First-principles data

| Compound | Symmetry | measured | Theory | Remark | Result |
|---|---|---|---|---|---|
| rhombohedral MgSbO₃ | #146 | - | HSE06 hybrid DFT | - | calculated minimum direct band gap 3.11 eV; calculated fundamental gap including spin–orbit effects 3.00 eV |
| trigonal silver magnesium telluride (Ag₂MgTe₂) | #164 | - | HSE06 hybrid DFT | - | calculated minimum direct band gap 1.45 eV; calculated fundamental gap including spin–orbit effects 1.11 eV |
| trigonal AgVTeO₆ | #163 | - | r2SCAN+U | - | calculated minimum direct band gap 0.47 eV |
| SrErAgSe3 | Cmcm | - | HSE06 hybrid DFT | 4f levels left out | calculated minimum direct band gap 2.39 eV |
| orthorhombic bismuth copper telluride (BiCuTe₂) | #62 | - | HSE06 hybrid DFT | - | calculated minimum direct band gap 1.09 eV; calculated fundamental gap including spin–orbit effects 0.41 eV |
| tetragonal AgCuCdSiS₄ | #82 | - | r2SCAN meta-GGA | - | calculated minimum direct band gap 1.27 eV |
| monoclinic MgAlSiN₃ | #9 | - | HSE06 hybrid DFT | - | calculated minimum direct band gap 5.20 eV |
| KTaO3 | Pm-3m | smallest direct gap 4.35 eV (single crystal, spectroscopic ellipsometry), density 7.022 g/cm³ (cubic perovskite, calculated from crystal structure) | r2SCANh | - | calculated minimum direct band gap 4.07 eV; D_calc 7.06 g cm⁻³ |
| orthorhombic BaSr(O₂)₂ | #65 | - | HSE06 hybrid DFT | - | calculated minimum direct band gap 4.25 eV |
| rhombohedral Pb₂TmSbO₆ | #148 | - | HSE06 hybrid DFT | 4f levels left out | calculated minimum direct band gap 4.02 eV; calculated fundamental gap including spin–orbit effects 3.77 eV |
| monoclinic In₅As₃Se₃ | #8 | - | HSE06 hybrid DFT | - | calculated minimum direct band gap 1.01 eV; D_calc 5.28 g cm⁻³; formation energy ΔE_cp relative to the most competing phases 15 meV/atom |
| trigonal barium tantalum oxide (BaTa₂O₆) | #162 | BaTa2O6 (hexagonal, P6/mmm): density 7.65 g/cm³ (experimental density); BaTa2O6 (tetragonal, P4/mbm): band gap 3.8 eV | HSE06 hybrid DFT | - | calculated minimum direct band gap 6.12 eV; D_calc 7.01 g cm⁻³; formation energy ΔE_cp relative to the most competing phases -54 meV/atom |
| triclinic silver bismuth fluoride (AgBi₂F₁₂) | #2 | - | HSE06 hybrid DFT | - | calculated minimum direct band gap 2.94 eV |
| tetragonal copper cadmium gallium telluride (CuCd₂GaTe₄) | #82 | - | r2SCANh | - | calculated minimum direct band gap 1.30 eV; calculated fundamental gap including spin–orbit effects 1.08 eV; D_calc 5.83 g cm⁻³; formation energy ΔE_cp relative to the most competing phases 13 meV/atom |
| monoclinic BiSb₂Se₂ | #12 | - | HSE06 hybrid DFT | - | calculated minimum direct band gap 0.52 eV |
| cubic Al₄Sb₃As | #215 | - | HSE06 hybrid DFT | - | calculated minimum direct band gap 1.57 eV |